Calculated properties

Formula  Symmetry  Case  Theory  Remark  Volume [A^3/atom]  measured
WTi3O8  C2/m  (001) biaxial strain, ε = +2%  PBEsol  doubtful  10.8  -
Re3B  Cmcm  uniaxial [100] strain of -2.4%  PBE  -  12.4  unstrained Re3B (Cmcm): volume = 12.21 Å³/atom (diffraction)